| compound | symmetry | case | functional | remark | result | experiment |
|---|---|---|---|---|---|---|
| orthorhombic Ga6P2As3Sb | Pmm2, no. 25 | In-on-Ga substitution (In_Ga) (site 1 of 4), substituted fraction x = 1/12 | r2SCAN | - | lattice constant a 4.038 Å; lattice constant b 12.14 Å; lattice constant c 5.684 Å; mean distance from the doped site to its 4 nearest neighbours 2.617 Å; change in volume per atom 1.960 % | - |
| rhombohedral CoNi2Zn | R-3m, no. 166 | - | MACE-MPA-0 (machine-learned potential) | - | shear modulus (Hill average) 77.26 GPa; Young's modulus (Hill average) 201.9 GPa; elastic constant C11 298.3 GPa; elastic constant C12 116.9 GPa; elastic constant C13 103.3 GPa; elastic constant C33 320.3 GPa | - |
| tetragonal BaCaPb | P4/nmm, no. 129 | (100)-oriented surface, 10.5 Å thick layer | N12-SX | - | calculated smallest direct gap 0.394 eV | - |
| orthorhombic SiSe2 | - | In-on-Si substitution (In_Si), substituted fraction x = 1/16 | rVV10 | - | calculated widest gap near the Fermi level 1.288 eV; calculated gap between filled and empty levels 0.000 eV | undoped SiSe2 (phase not stated): band gap = 2.4 eV |
| L10 VIr | P4/mmm, no. 123 | Ta-on-vanadium substitution (Ta_V), substituted fraction x = 1/16 | r2SCAN | - | density of states within about 0.4 eV of the Fermi level 0.974 states/eV per atom | - |
| hexagonal Ti7Co3 | P63mc, no. 186 | neutral Ti-site vacancy (V_Ti) (site 2 of 3), supercell of 40 atoms, under titanium-rich conditions | r2SCAN | - | formation energy 2.28 eV | - |
| hexagonal Li2IrSi3 | P63/mmc, no. 194 | (10-10)-oriented surface, 4.3 Å thick layer | vdW-DF2 | - | calculated band gap 0.00 eV | bulk Li2IrSi3 (phase not stated): band gap = 0 eV (a metal, no gap) |
| tetragonal Mg2Pt | I4/mcm, no. 140 | (101)-oriented surface, 18.9 Å thick layer | rMS-RPBEl | - | work function 3.78 eV | - |
| wurtzite-derived MgGeN2 | - | P-on-N substitution (P_N) (site 2 of 2), substituted fraction x = 1/16 | HSE06 | - | calculated widest gap near the Fermi level 3.411 eV; calculated gap between filled and empty levels 3.411 eV | MgGeN2 (Pna21): band gap = 4.28 eV (film, optical transmittance) |
| Sr2Bi2O2S3 | C2/m | - | MACE-MPA-0 (machine-learned potential) | - | lowest optical phonon at the zone centre (negative if imaginary) 48.30 cm⁻¹ | - |
| monoclinic CuAg3Ga2Al2Te8 | C2, no. 5 | - | GAM | doubtful: it includes the strain energy of another functional's geometry | formation energy -0.08 eV/atom | - |
| RbKAg2Cl6 | P-1 | - | BEEF-vdW | - | bulk modulus 13 GPa | - |